DFT results

[CHGNet 0.3.0 (machine-learned potential)] Ti2SrBaO6 (P4mm), +3% isotropic strain within the (001) plane: volume = 13.2 Å³ per atom
[PET-OMAD-S (machine-learned potential)] Co2ZrSi6 (P-3m1), +1% biaxial strain in the (11-20) plane: volume = 14.5 Å³ per atom
[PET-OMat-S+D3(BJ) (machine-learned potential)] SnHfS2Se2 (P3m1), -1.5% isotropic strain within the (0001) plane: volume = 23.1 Å³ per atom
[DFT-PBEsol] face-centered cubic Al: volume = 16.1 Å³ per atom [experimental value: volume 16.41 Å³/atom (diffraction)]
[GFN1-xTB (tight binding)] CuAu-type In0.5Ga0.5P, uniaxial strain ε = +0.75% along [110]: volume = 24.1 Å³ per atom
[EAM (force field)] CoPt2Ni (Cmmm), -1% biaxial strain in the (010) plane: volume = 12.7 Å³ per atom
[DFT-r2SCAN] CdZnS2 (P-4m2): volume = 22.3 Å³ per atom
[AM05] L12 Ni3Ge, under an applied pressure of 4 GPa: volume = 10.8 Å³ per atom
[DFT-r2SCAN] Pb2ZrSnS6 (Cm): volume = 27.8 Å³ per atom
[PET-MAD-S 1.6 (machine-learned potential)] SnCuPd2 (P-6m2): volume = 18.0 Å³ per atom
[DFT-PBEsol] CdSeO3 (Pnma), +0.8% biaxial strain in the (010) plane: volume = 13.5 Å³ per atom [experimental value: unstrained CdSeO3 (Pnma): volume 13.43 Å³/atom (298 K, diffraction)]
[DFT (LDA)] ordered MgSe0.25Te0.75 (Pmm2): volume = 31.2 Å³ per atom
[DFT-PBE] GeSiN2O (Cm), uniaxial strain ε = -1.5% along [100]: volume = 13.0 Å³ per atom
[SevenNet-0 (machine-learned potential)] Hf4CN2 (Cmme), -1.6% biaxial strain in the (001) plane: volume = 13.6 Å³ per atom
[DFT-PBEsol] BiCa4As (I4mm), under an applied pressure of 2 GPa: volume = 27.9 Å³ per atom
[DFT-PBEsol] Sn3Ag5Au4 (P3m1): volume = 18.5 Å³ per atom
[optB88-vdW] CaLa2Sc (P-3m1): volume = 35.2 Å³ per atom
[DFT-r2SCAN] Ti3NbN4 (P4/mmm): volume = 10.0 Å³ per atom
[SevenNet-l3i5 (machine-learned potential)] ReMo (R-3m): volume = 15.6 Å³ per atom
[PET-OMat-S (machine-learned potential)] Mg2SmNd (Fm-3m): volume = 28.9 Å³ per atom
[DFT-PBEsol] ordered AuCl0.8Br0.2 (I4/mmm): volume = 22.2 Å³ per atom
[DFT-PBEsol] Nb2O5 (P2/m): volume = 13.7 Å³ per atom [experimental value: Nb2O5 (C2/c): volume 11.91 Å³/atom (diffraction)]
[SevenNet-l3i5 (machine-learned potential)] ordered In0.5Al1.5O3 (R-3): volume = 10.4 Å³ per atom
[DFT-PBEsol] ordered Sn0.5Ge0.5 (F-43m), under an applied pressure of 6 GPa: volume = 26.0 Å³ per atom